Simulation summary

| Compound | Space group | Case | Functional | Remark | Result | expt. |
|---|---|---|---|---|---|---|
| ordered Hf₀.₂₅Zr₀.₅Ti₀.₂₅O₂ | C222 | +1.5% shear strain between [010] and [100] | DFT (PBEsol) | - | minimum optical phonon frequency ω_min at the Γ point (imaginary modes negative) 91.25 1/cm; orientationally averaged electronic relative permittivity ε_r,∞ 4.873; direction-averaged n(0) 2.208 | - |
| In3P2As | I-4m2 | +0.8% biaxial strain in the (100) plane | r2SCAN meta-GGA | - | cell volume per atom 26.9 Å³ per atom | - |
| ordered Si₀.₇₅Ge₀.₂₅O₂ | C2 | - | MACE-MPA-0+D3(BJ) (machine-learned potential) | - | E_form -2.69 eV/atom | - |
| rutile GeO2 | P42/mnm | - | r2SCAN meta-GGA | - | computed energy gap 1.89 eV | optical gap 5.35 eV (rutile, direct-allowed transition) |
| ZrNb2CN2 | P3m1 | - | PET-OMAD-S (machine-learned potential) | without LO-TO splitting | highest optical phonon frequency at Γ 621 1/cm | - |
| MnSi | P213 | on the lattice of MnGe | r2SCAN meta-GGA | - | average DOS within approximately ±0.2 eV of the Fermi level 0.346 states/eV per atom; spin polarization near the Fermi level -34.57 %; maximum local spin moment 2.423 μB | unstrained MnSi (cubic B20, P213): ordered moment 0.4 μB (for Mn, 0 K) |
| FeSe | P6₃/mmc | spins ferromagnetic | DFT (PBE) | - | net magnetic moment μ 1.06 μB/atom | - |
| ReVS₄ | P6̄m2 | - | DFT (PBEsol) | - | average DOS within approximately ±0.2 eV of the Fermi level 0.868 states/eV per atom | - |
| GaAlSb2 | P-4m2 | - | PET-OMAD-S (machine-learned potential) | without LO-TO splitting | highest optical phonon frequency at Γ 322 1/cm | - |
| Mg₄Ni₃ | C2/m | - | MACE-MPA-0 (machine-learned potential) | without LO-TO splitting | highest optical phonon frequency at Γ 301 1/cm | - |
| YGa3 | Pm-3m | - | DFT (PBEsol) | - | E_form -0.58 eV/atom | - |
| TiAl | P4/nmm | - | MEAM (force field) | - | minimum optical phonon frequency ω_min at the Γ point (imaginary modes negative) 89.08 1/cm | - |
| NbSTe | - | sheet | RPBE | - | average DOS within approximately ±0.2 eV of the Fermi level 1.158 states/eV per atom | - |
| BeAl | P6̄m2 | at 8 GPa | rev-vdW-DF2 | - | average DOS within approximately ±0.2 eV of the Fermi level 0.386 states/eV per atom; mean Fermi speed 11.38 10⁵ m/s | - |
| NiCl2 | Fm-3m | - | LDA (VWN) | - | computed energy gap 0.00 eV | NiCl2 (phase not stated): band gap 4.7 eV (charge-transfer gap) |
| rock-salt ScN | - | - | DFT (PBEsol) | - | K_0 215 GPa | bulk modulus 221 GPa (powder, synchrotron XRD in a diamond anvil cell to 53.9 GPa) |